Simulation summary

Task: estimate the PW91 result for a (0001) thin film of carbon dioxide (about 8 Å thick).
Answer: CBM depth below vacuum 3.92 eV

Q: What does PET-MAD-S 1.6 (machine-learned potential) give for Ti2NbN3 (I4/mmm)?
A: The bulk modulus is 267 GPa.

Q: What does PBE+D3 give for gallane (Fd-3m)?
A: The E_f is 0.25 eV/atom.

Q: What does PBEsol give for a neutral vacancy on the O sublattice (VO) (site 2 of 2) in hexagonal tungsten trioxide (P6/mmm) (24-atom cell)?
A: The mean outward NN displacement Δr around the defect is 0.111 Å and the maximum change in position of a host atom is 0.111 Å.

Task: estimate the PET-OMat-S (machine-learned potential) result for the YScAlN3 (11-20) surface (P3m1) (9.5 Å film).
Answer: surface energy 1.74 J/m2

Q: What does PBE give for a (100) film of MoSi2 (about 8 Å thick, with Nb for the outermost Mo)?
A: The net spin moment is 0.00 μB per atom.

Task: estimate the rVV10 result for a Bi-on-Te substitution (BiTe) (site 2 of 4) in WMo3Se4Te4 (P3m1) (1 in 12) (remark: doubtful).
Answer: net spin magnetisation per cell 0.366 Bohr magnetons and largest local spin magnetic moment μ_spin 0.054 Bohr magnetons

Q: What does MACE-MPA-0 (machine-learned potential) give for the Li2RhGa (110) surface (F-43m) (8.4 Å film)?
A: The surface energy is 0.92 J/m2.

Q: What does r2SCAN give for the fcc titanium (110) surface (12.9 Å film)?
A: The WF is 3.30 eV.
In the lab, Ti (P63/mmc) shows a work function of 4.1 eV (approximate value, photoelectric threshold).

Task: estimate the r2SCAN result for the (0001) surface of alpha-quartz SiO2 (P3221) (9.1 Å film).
Answer: surface energy 2.59 J/m2
Experiment gives SiO2 (quartz, P3121) a mean surface energy of 0.78 J/m² (powder).

Q: What does r2SCAN give for La2Co2O3Se2 (I4/mmm) (remark: not the ground state)?
A: The density of states within about 0.2 eV of the Fermi energy is 0.219 states/eV per atom, the spin polarization P close to the Fermi level is -95.91 % and the largest local spin magnetic moment μ_spin is 2.398 Bohr magnetons.
In the lab, it shows an ordered moment of 3.29 μB (for Co, neutron powder diffraction).

Q: What does rev-vdW-DF2 give for a two-dimensional structure of zirconium nitride chloride (R-3m) (2 layers)?
A: The calculated direct band gap is 2.111 eV.
As measured, bulk ZrNCl (R-3m) has a smallest direct gap of 3.4 eV (at an unstated temperature, by optical absorption).

Task: estimate the revPBE result for the Sb4S3Te3 (010) surface (C2/m) (6.1 Å film) (remark: doubtful: it includes the strain energy of another functional's geometry).
Answer: surface energy 0.36 J/m2

Q: What does PBE give for the FeB-type hafnium monosilicide (100) surface (Pnma) (6.9 Å film)?
A: The density of states within about 0.2 eV of the Fermi energy is 0.488 states/eV per atom.

Task: estimate the LDA result for the In3PAsSb (010) surface (Cm) (8.7 Å film) (remark: doubtful: it includes the strain energy of another functional's geometry).
Answer: surface energy 0.59 J/m2

Q: What does PBE give for the PtAgCu3 (11-20) surface (R3m) (6.8 Å film)?
A: The average distance from each atom to its closest neighbor is 2.526 Å, the geometric slab thickness excluding atomic radii is 5.900 Å and the shortest nearest-neighbor distance is 2.432 Å.

Q: What does revPBE give for a neutral Mo-on-Ta antisite in MoTaTe4 (P-6m2) (24-atom cell) (remark: doubtful: the cells may differ in a second way, such as a distortion that only some of them made, so their differences needn't come from the stated change)?
A: The density of states within about 0.4 eV of the Fermi energy is 0.349 states/eV per atom.

Task: estimate the HSE06@PBE result for SnSi3 (Pmn21).
Answer: calculated direct band gap 0.802 eV

Task: estimate the PBEsol result for the PdNiGe2 (100) surface (Pmn21) (3.5 Å film).
Answer: WF 4.87 eV

Task: estimate the LDA result for P on a lattice site (PC) in a sheet of carbon (1 in 32) (remark: doubtful).
Answer: ionization potential (IP) 4.56 eV

Q: What does PBE give for a neutral vacancy on the S sublattice (VS) in chalcopyrite silver aluminum sulfide (I-42d) (32-atom cell)?
A: The maximum change in position of a host atom is 1.209 Å.

Q: What does PBE+D3 give for a neutral vacancy on the Si sublattice (VSi) in 2H-silicon carbide (under +1.5% of biaxial strain in the (0001) plane, 36-atom cell, C-rich) (remark: doubtful: it includes the strain energy of another functional's geometry)?
A: The formation energy is 6.94 eV.

Q: What does PBEsol give for the Cd2ZnSe3 (100) surface (I-4m2) (6.4 Å film)?
A: The calculated direct band gap is 1.448 eV.
Measurements on bulk Cd2ZnSe3 (alloy, P63mc) find a band gap of 1.99 eV (295 K, photoluminescence).

Q: What does PBE give for the GaAlPSb (11-20) surface (P3m1) (6.2 Å film)?
A: The CBM depth below vacuum is 4.55 eV.